[PBEsol] MgSnP in P4/nmm: density of states within about 0.2 eV of the Fermi level = 0.194 states/eV per atom
[PBEsol+D3] zinc-blende AlAs in F4̄3m, #216, ε_[110] = -2.4%, uniaxial: hole mass (harmonic mean over directions) = 0.236 m_e
[PET-OMAD-S (machine-learned potential)] Na₄Mg₃ZnAs₄ in I4̄2m, #121: transverse speed of sound in a polycrystal = 2.435 km/s, elastic Debye temperature = 287.3 K
[PET-OMat-S (machine-learned potential)] B3 AlP, ε_[001] = +0.8%, uniaxial: volume = 21.0 Å³/atom
[PBEsol] cubic BP, shear strain of +3.38% between the [110] and [001] directions: hole mass (harmonic mean over directions) = 0.289 m_e, shear modulus (Hill average) = 163.1 GPa, Young's modulus (Hill average) = 370.3 GPa, energy relative to the unstrained cell = 7.721 meV/atom, shear stress = 6.338 GPa; vs experiment: unstrained BP (F-43m): shear modulus 136 GPa, Young's modulus 324 GPa
[PET-OMAD-S (machine-learned potential)] LuYO3 in P3m1: lowest optical phonon at the zone centre (negative if imaginary) = 92.32 cm⁻¹
[PET-OMAD-S (machine-learned potential)] HfAl3B8 in P6/mmm: energy of formation = -0.25 eV/atom
[revPBE+D3(BJ)] ordered Ge₀.₅Si₀.₅C in P4̄m2, #115, ε_[001] = -0.5%, uniaxial: hole mass (harmonic mean over directions) = 0.428 m_e
[PBE] hexagonal diamond Si in P6₃/mmc, #194, +3% biaxial strain in (0001), no Poisson relaxation: energy relative to the unstrained cell = 24.63 meV/atom, mean in-plane stress, positive in tension = 6.032 GPa
[r²SCAN] Ti₃W₃Al₂ in R32, #155: lowest optical phonon at the zone centre (negative if imaginary) = 74.36 cm⁻¹
[r²SCAN] L12 ScGa3 in Pm-3m: phonon-limited resistivity at 300 K = 12.9 μΩ cm
[r²SCAN] Ta₂IrCu in I4/mmm, #139: volume = 15.3 Å³/atom
[PBEsol] antiperovskite Ti3InC in Pm-3m: Poisson's ratio (Hill average) = 0.240, longitudinal speed of sound in a polycrystal = 6.943 km/s, transverse speed of sound in a polycrystal = 4.059 km/s, elastic Debye temperature = 545.7 K
[RPBE] hexagonal LaBr₃ in P6₃/m, #176: elastic constant C33 = 46.62 GPa, elastic constant C44 = 17.21 GPa, Poisson's ratio (Hill average) = 0.295, longitudinal speed of sound in a polycrystal = 2.816 km/s, transverse speed of sound in a polycrystal = 1.519 km/s, elastic Debye temperature = 155.7 K
[PBEsol] BaMg₂P₂ in P3̄m1, #164: density = 3.361 g/cm³, mean distance to the nearest neighbour = 2.745 Å, lattice constant a = 4.342 Å, lattice constant c = 7.501 Å, mean distance from the P site to its 4 nearest neighbours = 2.624 Å; vs experiment: a = 4.367 Å (powder, Guinier X-ray diffraction)
[PBEsol] Na₂MgZnAs₂ in P4̄m2, #115: volume = 21.1 Å³/atom